DFT results

With r2SCAN, we obtain for HfAlC2 (P4/mmm) (+2.4% uniaxial strain along [001]) a mean strain normal to the load axis of -0.508 %.
Calculations on InGa3Te2S2 (P3m1) (+3.38% shear strain between [1-100] and [11-20]) with rVV10 yield a lowest zone-centre optic mode frequency (negative when imaginary) of 18.82 cm^-1.
Calculations on tetragonal ordered In0.75Ga0.25 (I4/mmm) with r2SCAN yield a ρ0 × λ (∥ c) of 7.111 10⁻¹⁶ Ω m².
Calculations on tetragonal ordered Sr0.5Ca0.5O (P4/mmm) (3 + 3 superlattice) with HSE06 yield a theoretical energy band gap of 4.88 eV.
With r2SCAN, we obtain for orthorhombic LaYMo2N6 (Amm2) (-1.5% biaxial strain in the (010) plane) an energy relative to the unstrained structure of 4.477 meV/atom and an avg. in-plane stress (+ = tension) of -3.322 GPa.
With r2SCAN, we obtain for orthorhombic CaO (quicklime) (Cmcm) (remark: without LO-TO splitting) a top zone-centre optical mode of 495 cm^-1. When CaO (Fm-3m) is measured, the highest zone-centre phonon is 311 cm⁻¹.
With PBEsol, we obtain for K4SnPbSe2Te2 (Pm) (remark: doubtful) a static relative permittivity of 11.0.
Calculations on VMoSi3Ge (Cm) with HSE06 yield a theoretical energy band gap of 0.00 eV.
Calculations on SrGaB2O6 (R-3) (+1% biaxial strain in the (0001) plane) with r2SCAN yield a volume per atom of 11.4 Å^3/atom.
Calculations on rhombohedral LaAuO3 (R-3c) with r2SCAN yield a volumetric mass density of 9.175 g/cc, an average nearest-neighbour interatomic distance of 2.194 Å, a unit-cell parameter a of 5.984 Å, a c-axis lattice parameter of 13.44 Å and an average of the 6 shortest interatomic distances from the Au site of 2.148 Å.
Calculations on hexagonal Ti6PdSn2 (P-62m) with HSE06 yield a volume per atom of 17.8 Å^3/atom.
With PET-MAD-S 1.6+D3(BJ) (machine-learned potential), we obtain for TeS2 (C2) (remark: doubtful: it relaxed to a cell whose proportions differ from the given one's by over 8%) a volume per atom of 25.9 Å^3/atom.